alpha-MgCl2 (R-3m) by PBE+D3(BJ) (remark: without LO-TO splitting) -> highest Γ-point phonon frequency 345 1/cm
TiNbGa₂ (Pmmm), under biaxial strain of -0.75% in the (001) plane by LDA (remark: without LO-TO splitting) -> highest Γ-point phonon frequency 278 1/cm
wurtzite InN, under biaxial strain of +0.75% in the (0001) plane by PBE+D3(BJ) (remark: without LO-TO splitting) -> highest Γ-point phonon frequency 537 1/cm [measured: InN (F-43m): highest zone-centre phonon 457 cm⁻¹ (film, Raman scattering)]
AgAu2 (Immm), -4.5% biaxial strain in the (001) plane by PBEsol (remark: without LO-TO splitting) -> highest Γ-point phonon frequency 157 1/cm
rock-salt TiN (Fm-3m), -4.5% biaxial strain in the (001) plane, other dimensions held by PET-OMAD-S (machine-learned potential) (remark: without LO-TO splitting) -> highest Γ-point phonon frequency 677 1/cm
KLaZr₂Se₆ (P4/mmm) by PET-OMat-S (machine-learned potential) (remark: without LO-TO splitting) -> highest Γ-point phonon frequency 254 1/cm
cubic K₃Bi, -1% uniaxial strain parallel to [110] by SevenNet-l3i5+D3(BJ) (machine-learned potential) (remark: without LO-TO splitting) -> highest Γ-point phonon frequency 116 1/cm
Hf2Si2SeS (P4mm) by MACE-MPA-0 (machine-learned potential) (remark: without LO-TO splitting) -> highest Γ-point phonon frequency 295 1/cm
Sn2Ge3Te5 (C2/m) by MACE-MPA-0 (machine-learned potential) (remark: without LO-TO splitting) -> highest Γ-point phonon frequency 137 1/cm
CuAu-I ordered InGaAs2 (P-4m2) by CHGNet 0.3.0 (machine-learned potential) (remark: without LO-TO splitting) -> highest Γ-point phonon frequency 169 1/cm
BaMgHfTiO₆ (F4̄3m) by PBEsol (remark: without LO-TO splitting) -> highest Γ-point phonon frequency 849 1/cm
hcp Ru, under biaxial strain of -1.2% in the (112̄0) plane by PBEsol (remark: without LO-TO splitting) -> highest Γ-point phonon frequency 291 1/cm
Sc₅InN₆ (P2/m) by PET-OMAD-S (machine-learned potential) (remark: without LO-TO splitting) -> highest Γ-point phonon frequency 638 1/cm
InAlO3 (P63/mmc) by PW91 (remark: without LO-TO splitting) -> highest Γ-point phonon frequency 748 1/cm
WS₂, sheet by revPBE (remark: without LO-TO splitting) -> highest Γ-point phonon frequency 423 1/cm
Zr₂MoCN₂ (P3m1) by PET-MAD-S 1.6 (machine-learned potential) (remark: without LO-TO splitting) -> highest Γ-point phonon frequency 641 1/cm